Computed values

r²SCAN+rVV10 predicts that a sheet of rhombohedral Sb₂Se₃ (R3̄m) (1 layer) has an ionization energy of 5.57 eV. In the lab, Sb2Se3 (orthorhombic, Pbnm setting, Pnma) shows an ionisation energy of 5.13 eV ((100) face, XPS valence band edge and secondary electron cut-off).
revPBE+D3(BJ) predicts that a Te dopant on a S site (site 4 of 7) in ordered SnS₁.₇₅Se₀.₂₅ (P1) (1 in 14) (remark: doubtful: it includes the strain energy of another functional's geometry) has a substitution energy of 0.90 eV.
RPBE gives a neutral vacancy in fcc Pd (27-atom cell) (remark: doubtful) a density of states within about 0.4 eV of the Fermi level of 1.591 states/eV per atom.
GGA-PBEsol predicts that a (001) film of Al₂CuMg (about 11 Å thick, with In for the outermost Al) has a work function of 4.24 eV.
GGA-PBEsol predicts that the (001) surface plane of tetragonal gamma-AlLiO₂ (14.1 Å film) has a surface energy of 1.69 J/m2.
GGA-PBEsol gives a neutral C vacancy defect (next to 3 Nb and 3 Zr) in C₄NbZr₃ (R3̄m) (32-atom cell) a mean outward shift of the defect site's first shell of neighbours of 0.078 Å and a largest shift of a host atom of 0.103 Å.
rev-vdW-DF2 gives the (001) surface plane of Mo₂W (Fmmm) (6.7 Å film) a surface energy of 3.19 J/m2.
optB88-vdW gives the (10-10) surface of Mn3FeTe4 (P-3m1) (10.6 Å film) a net moment of 1.58 μB/atom.
PW91 predicts that the (110) surface plane of Ga₂MnTi (Pmmm) (8.8 Å film) has a net moment of 0.53 μB/atom.
r²SCAN gives the (110) surface plane of chalcopyrite CuGaS₂ (11.3 Å film) an electron affinity of 3.78 eV.
GGA-PBEsol gives Ni₂Si₂Y (I4/mmm) a lattice constant a of 3.923 Å and a lattice constant c of 9.453 Å. Experiment gives Ni2Si2Y (I4/mmm) a = 3.963, c = 9.544 Å (powder X-ray diffraction).
PET-MAD-S 1.6 (machine-learned potential) predicts that Cu₂Ge₂Th (I4/mmm) has an energy of formation of -0.52 eV/atom.
revPBE predicts that the (110) surface plane of L10 CoPt (P4/mmm) (3.8 Å film) has a net moment of 1.26 μB/atom.
r²SCAN predicts that c-BN has a computed smallest direct gap of 9.558 eV. Experimentally, BN (hexagonal (layered), P63/mmc) has a smallest direct gap of 6.42 eV (film, 300 K, photocurrent excitation spectroscopy).
PW91 predicts that CNTa₂ (Imm2) (remark: doubtful: it includes the strain energy of another functional's geometry) has an energy of formation of -0.87 eV/atom.
GGA-PBE gives the (112̄0) surface plane of Li₂O₆SbTa (R3̄) (10.4 Å film) a computed smallest direct gap of 2.231 eV.
PW91 predicts that ordered In₀.₂Ga₀.₈P₀.₂As₀.₈ (Cm) (remark: doubtful: it includes the strain energy of another functional's geometry) has an energy of formation of -0.33 eV/atom.
GGA-PBE gives Bi₃LiNa₂S₆ (C2/m) a bulk modulus of 41 GPa.
r²SCAN predicts that neutral N in an interstitial position in hcp Mg (36-atom cell, from the pure elements) has a defect formation energy of -1.51 eV.
optB88-vdW gives a C dopant on a N site (next to 1 Ga and 3 In) in Al₂Ga₃InN₆ (P3m1) (16.7% C) a computed gap between filled and empty levels of 0.000 eV.
GGA-PBE gives the (11-20) surface of CdHgS2 (P3m1) (6.3 Å film) an ionization energy of 5.96 eV.
HSE gives the (112̄0) surface plane of ordered Ge₀.₂₅Si₀.₇₅ (P3m1) (7.7 Å film, hydrogen-capped) a computed smallest direct gap of 2.747 eV.
DFT-LDA gives a sheet of skippenite (Bi₂Se₂Te) (R3̄m) (2 layers) a hole mass (harmonic mean over directions) of 0.271 m_e.
GGA-PBE predicts that CsCl-type LaZn has a lattice constant a of 3.763 Å. Experiment gives it a = 3.76 Å (diffraction).